Simulation summary

[r²SCAN] Pt2CuAl (space group P4/mmm): average DOS within approximately ±0.2 eV of the Fermi level = 0.188 states/eV per atom, avg. Fermi velocity vF = 6.707 10⁵ m/s
[r²SCAN] ScBr₃ (space group Pm-3m, #221): crystal density = 3.210 g/cc, average nearest-neighbor distance ⟨dNN⟩ = 2.640 Å, length of lattice vector a = 5.281 Å, average distance from the Br site to its 2 nearest neighbors = 2.640 Å; vs observed: ScBr3 (R-3): density = 3.91 g/cm³ (293 K)
[DFT-LDA] ScYAlN₃ (space group P3m1, #156): calculated direct gap Eg,dir = 1.338 eV
[GGA-PBE] β-SiC, at 8 GPa (remark: without LO-TO splitting): highest Γ-point phonon frequency = 806 cm^-1; vs observed: SiC (3C (zinc blende), F-43m) at ambient pressure: highest zone-centre phonon = 797.5 cm⁻¹ (292 K, FTIR reflectance)